{"formula": "Sc2Cu2Sr3O5S2", "sg": "I4/mmm", "xc": "PBE0", "volume [Å³ per atom]": 15.4, "lab value": "volume 15.42 Å³/atom (diffraction)"}